Calculated properties

LDA gives the strontium cadmium oxide Sr2CdO3 (P-3m1) a volume of 14.7 A^3/atom. HSE06 gives the indium aluminum gallium nitride In4AlGaN6 (Pm) a volume of 13.8 A^3/atom. MACE-MPA-0 (machine-learned potential) gives AgZnAsS4 (I-4) a volume of 22.5 A^3/atom. MACE-MPA-0 (machine-learned potential) predicts that CsCaN3O6 (R3) has a volume of 16.6 A^3/atom. r2SCAN+SOC gives the lanthanum zinc aluminum silicide LaZnAl2Si (Fmm2) a volume of 19.4 A^3/atom. HSE06 predicts that Ir5Rh3 (P4/mmm) has a volume of 13.8 A^3/atom. Experiment gives TiPt8 (I4/mmm) a volume of 14.96 Å³/atom (diffraction). r2SCAN+SOC gives TiPt8 intermetallic (I4/mmm) a volume of 15.1 A^3/atom. SOGGA predicts that the barium magnesium arsenide Ba3Mg2As4 (C2/m) (at 4.5 GPa) has a volume of 26.1 A^3/atom. r2SCAN predicts that the tin silicide SnSi3 (Cmcm) (-2% biaxial strain in the (001) plane) has a volume of 22.8 A^3/atom. MACE-MPA-0 (machine-learned potential) gives the cadmium tin oxide CdSnO3 (P21/m) (-1.5% uniaxial strain along [010]) a volume of 15.5 A^3/atom. r2SCAN gives Zn2CdHgS3Se (Pm) (-2.4% biaxial strain in the (001) plane) a volume of 22.7 A^3/atom. SevenNet-l3i5 (machine-learned potential) predicts that Mg2GaBiO6 (R3) (-3% biaxial strain in the (10-10) plane) has a volume of 11.1 A^3/atom.